First-principles data

Crystal	Space group	Case	Theory	Remark	Result	experiment
Mn3Si	Pm-3n	-	DFT (PBEsol)	without LO-TO splitting	maximum zone-center phonon frequency (no LO-TO splitting) 404 cm⁻¹	-
InSeO3F	P21/m	-	r2SCAN+D3(BJ)-ATM	-	conduction-band effective mass 0.59 m_e	-
Ba3HfZr2O9	P-3m1	+2.25% shear strain between [0001] and [11-20]	MACE-MPA-0 (machine-learned potential)	without LO-TO splitting	maximum zone-center phonon frequency (no LO-TO splitting) 747 cm⁻¹	-
In6NP4As	R3	-2% biaxial strain in the (0001) plane	DFT (r2SCAN)	-	lowest q = 0 optical phonon frequency ν$_{opt}$ (minus sign if imaginary) 52.67 cm⁻¹	-
BCa$_{3}$N$_{3}$	P4/mmm, #123	-	DFT (r2SCAN)	-	lowest q = 0 optical phonon frequency ν$_{opt}$ (minus sign if imaginary) 109.2 cm⁻¹	-
CdPb$_{4}$S$_{5}$	I4/m, #87	-	DFT (r2SCAN)	-	cell volume per atom 25.5 Å³ per atom	-
2H-Se$_{2}$W	-	uniaxially strained by -1.5% along [11$\bar{2}$0]	r2SCAN+D3(BJ)	without LO-TO splitting	maximum zone-center phonon frequency (no LO-TO splitting) 313 cm⁻¹	unstrained Se2W (P63/mmc): highest zone-centre phonon 310 cm⁻¹ (resonant Raman scattering)
AuB	P4/nmm, #129	-	PBEsol+SOC	-	density of states N(E) averaged over approximately E$_{F}$ ± 0.2 eV 0.315 states/eV per atom; mean carrier speed at the Fermi energy 5.961 10⁵ m/s	-